Compound & Space group & Case & Functional & Result & lab value \\
\hline
CaDy$_{3}$Mn$_{4}$Si$_{4}$ & P4mm & - & r²SCAN & formation energy -0.6 eV atom⁻¹ & - \\
Mg$_{3}$Se$_{2}$S & Cc & - & Boltzmann equation in r2SCAN & highest-to-lowest directional ratio of lattice thermal conductivity κ$_{l}$ at 300 K obtained by solving the BTE with r2SCAN force constants 1.22; lattice contribution to the thermal conductivity along the least conducting axis at 300 K, calculated by solving the BTE with the r²SCAN functional 11.65 W/mK; mean ratio of phonon line width to phonon frequency at 300 K (DFT-BTE, r2SCAN) 0.75 %; mean κ$_{lat}$ at T = 300 K obtained by solving the phonon Boltzmann equation with r2SCAN force constants 12.88 W/mK & - \\
Zr$_{6}$Co$_{23}$ (110) & Fm$\bar{3}$m & - & r²SCAN & surface energy γ 2.4 J/m^2 & - \\
Zn$_{2}$SeS & P$\bar{4}$m2 & - & r²SCAN & formation energy -0.9 eV atom⁻¹ & - \\
Cs2Te5 & Cmcm & - & HSEsol & net magnetization 0.0 Bohr magnetons per atom & - \\
Hg$_{2}$BeTe$_{3}$ & Cmc2$_{1}$ & - & r²SCAN & d$_{h}$ 0.74 pC/N; minimum principal piezoelectric strain coefficient for a field along the polar axis -0.5 pC/N; largest shear piezoelectric strain constant 6.4 pC/N; highest piezoelectric coupling k² for thickness-shear vibration 0.5 % & - \\
NbW$_{3}$Mo$_{2}$ (121) & Imma & - & r²SCAN & surface energy γ 3.5 J/m^2 & - \\
D03 Fe3Ga & Fm-3m & - & r²SCAN & computed E$_{g}$ 0.0 eV & - \\
La$_{2}$Au & Pnma & - & r²SCAN & cell volume per atom 31 Å³ per atom & - \\
TaRu$_{2}$ (013) & Pnma & - & r²SCAN & surface energy γ 2.7 J/m^2 & - \\
layered lithium cobalt oxide & R-3m & (0001) surface, no spin & r2SCAN+U & surface energy γ 1.3 J/m^2 & - \\
L21 Pd$_{2}$TiIn (111) & - & - & r²SCAN & surface energy γ 1.6 J/m^2 & - \\
zinc-blende GeSi & - & - & perturbation theory for phonon-assisted absorption (PBEsol, moved to HSE06's band edges) & phonon-assisted α(ħω = E$_{g}$ + 0.2 eV, T = 10 K) 22.2 per cm; phonon-assisted absorption coefficient α just above E$_{g}$ 57.2 per cm & - \\
CaFe2O4-type BaDy$_{2}$S$_{4}$ & - & - & HSE & cell volume per atom 26 Å³ per atom & - \\
Bi$_{4}$GeSe$_{4}$ & P$\bar{3}$m1 & - & r2SCAN+D4 & computed E$_{g}$ 0.0 eV & - \\
Mg$_{2}$HfO$_{4}$ & C2/m & - & a fit to the RPA's screening (on r2SCAN's bands) & screening wave vector 1.37 Å⁻¹ & - \\
NbVInC & P63mc & wavelength: 633, thickness: 10 & GGA-PBEsol & minimum principal-axis plasma energy ħω_p,min 3.15 eV; ratio of the second-largest to the largest principal plasma energy 1; reflectivity R(λ = 633 nm) 49 %; plasmonic figure of merit −ε′/ε″ at 633 nm 0.00; CIE L* 77; a* (CIE 1976 L*a*b*) -1 & - \\
Fe$_{3}$GaSi$_{2}$ & P6/mmm & j: 0.1, double counting: fixed, bands: r2scan, kelvin: 600 & r2SCAN+DMFT at 600 K with J = 0.1 eV and a fixed double counting & resistivity change with the assumed scattering rate scaled by 0.1 69 % & - \\
Sc3PdGa3 & Cmcm & - & r²SCAN & mass density 5.69 g cm⁻³; energy above the convex hull of competing phases 61 meV/atom; E$_{coh}$ 4.24 eV atom⁻¹; DOS at the Fermi level 0.68 per eV per atom & - \\
AgNO3 & R3c & - & HSE & computed minimum direct band gap 3.74 eV & - \\
Sc$_{2}$In$_{4}$O$_{9}$ & P$\bar{3}$c1 & - & r2SCAN+rVV10 & shear modulus of elasticity 73 GPa; Young's modulus E 193 GPa & - \\
Bi$_{3}$ScMo$_{2}$O$_{12}$ (110) & C2/c & - & r²SCAN & surface energy γ 0.5 J/m^2 & - \\
Cu$_{3}$SbSe$_{4}$ & I$\bar{4}$2m & - & r2SCAN+rVV10 & cell volume per atom 22 Å³ per atom & volume 22.59 Å³/atom (diffraction) \\
SmAgO2 & R-3m & - & Boltzmann equation in the hybrid HSE06 & ratio of coherences' conductivity κ$_{C}$ to total lattice thermal conductivity at 300 K (Boltzmann equation, HSE06) 0.60 %; anisotropy factor κ$_{lat}$(max)/κ$_{lat}$(min) at T = 300 K from the BTE with the HSE06 hybrid functional 1.43; lattice contribution to the thermal conductivity at 300 K, minimized over direction (Boltzmann equation, HSE06 hybrid functional) 13.81 W/mK; average fractional linewidth Γ/ω at T = 300 K from the HSE06 phonon BTE 1.44 %; Tr(κ$_{ph}$)/3 at 300 K at the HSE06 level 15.81 W/mK & - \\